Task: estimate the r2SCAN result for orthorhombic Al7InN2P6 in Pmm2.
Answer: V/N 18.1 Å3/atom

Task: estimate the SevenNet-0 (machine-learned potential) result for RbKZnSe in F-43m.
Answer: V/N 33.5 Å3/atom

Task: estimate the r2SCAN result for cubic Mn4WHf in F-43m.
Answer: V/N 12.9 Å3/atom

Q: What does r2SCAN+rVV10 give for triclinic C14H14N4O6 in P-1?
A: The V/N is 8.6 Å3/atom.
As measured, C14H14N4O6 (P-1) has a volume of 9.58 Å³/atom (150 K, diffraction).

Q: What does HSE12 give for TiTaNiGa5 in P4/mmm (remark: doubtful)?
A: The V/N is 15.2 Å3/atom.

Q: What does PET-OMat-S (machine-learned potential) give for rhombohedral In2NSb in R3m?
A: The V/N is 24.6 Å3/atom.

Q: What does PET-OMat-S (machine-learned potential) give for trigonal Ni3MgLi2H9 in P-3m1 ((0001) in-plane biaxial strain of -1.5%)?
A: The V/N is 6.9 Å3/atom.

Q: What does HSE06 give for rhombohedral Pt3Mo in R-3m?
A: The V/N is 15.1 Å3/atom.

Q: What does PBEsol give for cubic GaAu2Mg in Fm-3m ((001) in-plane biaxial strain of +0.8%)?
A: The V/N is 16.8 Å3/atom.
When unstrained GaAu2Mg (P63/mmc) is measured, the volume is 17.91 Å³/atom (297 K, diffraction).

Q: What does PBEsol give for trigonal ZrVCrN3 in P3m1 ((0001) in-plane biaxial strain of +0.75%)?
A: The V/N is 9.6 Å3/atom.

Task: estimate the SevenNet-0 (machine-learned potential) result for trigonal Mg7CdS6Se2 in P3m1 ((0001) in-plane biaxial strain of +1%).
Answer: V/N 24.7 Å3/atom

Q: What does PET-OMAD-S (machine-learned potential) give for rhombohedral Al2Ga4InSb7 in R3m ((0001) in-plane biaxial strain of -4.5%)?
A: The V/N is 27.7 Å3/atom.

Q: What does PBEsol give for hexagonal SnScN in P-6m2 (10 GPa)?
A: The V/N is 15.4 Å3/atom.

Q: What does r2SCAN+rVV10 give for cubic potassium cadmium fluoride?
A: The V/N is 16.8 Å3/atom.
Measurements on KCdF3 (Pnma) find a volume of 16.13 Å³/atom (diffraction).

Task: estimate the optB88-vdW+U result for EuCu2Al in R-3m.
Answer: V/N 20.6 Å3/atom

Task: estimate the PET-OMAD-S+D3(BJ) (machine-learned potential) result for orthorhombic AuS2Cl in C2221 (-0.5% uniaxial deformation along [100]) (remark: doubtful: it relaxed to a cell whose proportions differ from the given one's by over 8%).
Answer: V/N 22.3 Å3/atom